Computed values

Formula  Symmetry  Case  experiment  Method  Remark  Result
Fe2O6Te  P42/mnm, No. 136  (001) facet, 9.0 Å thin film  -  PBE+U  not the ground state  maximum spin magnetic moment on a single atom 4.117 Bohr magnetons
MgCoF4  Cmmm  (010) surface, 13.2 Å film  -  PBEsol  -  maximum spin magnetic moment on a single atom 2.640 Bohr magnetons
Cs2MoTlF6  Fm-3m  (110) surface, 13.5 Å film  -  LDA  -  maximum spin magnetic moment on a single atom 2.473 Bohr magnetons
MnTe  P63/mmc, No. 194  neutral manganese interstitial, supercell of 32 atoms  -  PBEsol  not the ground state; doubtful: the result may have an error that comes from the set-up or the analysis  maximum spin magnetic moment on a single atom 3.552 Bohr magnetons
PS14Zn15  Cm, No. 8  -  -  r²SCAN  doubtful  maximum spin magnetic moment on a single atom 0.020 Bohr magnetons
NiAg  P4/mmm  -  -  PBEsol  -  maximum spin magnetic moment on a single atom 0.292 Bohr magnetons; direction-averaged Drude plasma frequency 5.686 eV; intraband plasma energy for polarisation parallel to the basal plane 5.830 eV; free-carrier plasma energy in the c direction 5.387 eV; direction-averaged ρλ 7.345 10⁻¹⁶ Ω m²; in-plane ρ_0 × λ (⊥ c) 6.804 10⁻¹⁶ Ω m²
MnBi2Te4  R-3m  sheet, 2 layers  -  revTPSS  -  maximum spin magnetic moment on a single atom 4.193 Bohr magnetons
CuMgO3  R-3, No. 148  (0001) facet, 18.2 Å thin film  -  r²SCAN  -  maximum spin magnetic moment on a single atom 0.844 Bohr magnetons
V2AlO4  I41/amd  -  -  PBEsol  -  maximum spin magnetic moment on a single atom 1.954 Bohr magnetons
CoCrS2Br2  Pmm2  sheet, 1 layer  -  LDA  -  maximum spin magnetic moment on a single atom 2.743 Bohr magnetons
AlBN2  Cm, No. 8  neutral missing aluminum atom (5-fold site), -0.5% biaxial epitaxial strain on (001) (ordered-phase indexing), 32-atom simulation cell  -  PBE  doubtful  maximum spin magnetic moment on a single atom 0.509 Bohr magnetons
CrCl3  -  sheet  -  revPBE  -  maximum spin magnetic moment on a single atom 3.154 Bohr magnetons
CuF8Na4Pd  P-1, No. 2  -  -  PBEsol+U  -  maximum spin magnetic moment on a single atom 0.769 Bohr magnetons
MgZnO2  -  (11-20) film, about 8 Å thick ({110} on the underlying cubic axes), with Cu for the outermost Zn  -  PBE+D3(BJ)  -  maximum spin magnetic moment on a single atom 0.666 Bohr magnetons
CoCl2  P-3m1  sheet, 1 layer  -  HSEsol  -  maximum spin magnetic moment on a single atom 2.656 Bohr magnetons
CdCl2-type NiCl2  R-3m  -  ordered moment 2.11 μB (CdCl2 type, for Ni)  PBE+D2  -  maximum spin magnetic moment on a single atom 1.469 Bohr magnetons
CdCu4MnS8Sn2  Amm2, No. 38  -  -  r2SCAN+rVV10  -  maximum spin magnetic moment on a single atom 4.161 Bohr magnetons; mixing energy relative to Cu2MnSnS4 and Cu2CdSnS4 in the I-42m structure 1.560 meV atom⁻¹
In2GeSiO7  Cm  N substituting for O (site 1 of 5), 1 in 21  -  r²SCAN  doubtful  maximum spin magnetic moment on a single atom 0.618 Bohr magnetons
NiPS4  C2/m, No. 12  nanosheet, thickness of 2 layers  -  HSE06  -  maximum spin magnetic moment on a single atom 1.176 Bohr magnetons
CdSeTeZn  R3m, No. 160  neutral missing cadmium atom, supercell of 28 atoms  -  PBEsol  -  maximum spin magnetic moment on a single atom 0.001 Bohr magnetons
hexagonal GdH3O3  -  (0001) facet, 7.2 Å thin film  -  PBE  -  maximum spin magnetic moment on a single atom 6.794 Bohr magnetons
beta-Mn2V2O7  C2/m  -  Mn2V2O7 (alpha, triclinic, P-1): ordered moment 5.19 μB (single crystal, for Mn, 4 K, single-crystal neutron diffraction refinement)  r2SCAN+rVV10  not the ground state  maximum spin magnetic moment on a single atom 3.942 Bohr magnetons
NiO  R-3m  -  ordered moment 2 μB (rhombohedral, for Ni, neutron diffraction)  PBEsol  -  maximum spin magnetic moment on a single atom 1.264 Bohr magnetons
MnSe2  Pa-3, No. 205  (001) facet, 5.8 Å thin film  -  PBEsol  not the ground state  maximum spin magnetic moment on a single atom 2.944 Bohr magnetons
MnS2Zn  Cm, No. 8  -  -  LDA  -  maximum spin magnetic moment on a single atom 3.957 Bohr magnetons
InGaZnO4  R3m  Hg substituting for Ga, 1 in 4  -  PBEsol  -  maximum spin magnetic moment on a single atom 0.186 Bohr magnetons
CrNaO2  C2/m, No. 12  -  -  SCAN  -  maximum spin magnetic moment on a single atom 2.811 Bohr magnetons
Ni2O4Si  Fd-3m, No. 227  -  Ni2O4Si (Pnma): ordered moment 2.08 μB (for Ni, the larger of two sites' moments, at 2 K, by neutron diffraction, on a powder)  PBEsol  doubtful  maximum spin magnetic moment on a single atom 1.559 Bohr magnetons
La6O12TiV  P-62m, No. 189  -  -  PBEsol  doubtful: two programs disagree under PBEsol  maximum spin magnetic moment on a single atom 1.630 Bohr magnetons
CaMgNi4O8  I-4, No. 82  -  -  PBE  -  maximum spin magnetic moment on a single atom 0.724 Bohr magnetons; mixing energy relative to MgNi2O4 and CaNi2O4 in the I41/a structure 14.57 meV atom⁻¹
AlLaO3  Imma, No. 74  cerium atom occupying a lanthanum lattice site, dopant: Ce, 12.5%  -  PBE  doubtful: the run may have ended in a false, metastable or unconverged electronic or spin state  maximum spin magnetic moment on a single atom 1.008 Bohr magnetons
tetragonal ErLiO2  -  (001) facet, 7.8 Å thin film  -  HSE06  -  maximum spin magnetic moment on a single atom 2.970 Bohr magnetons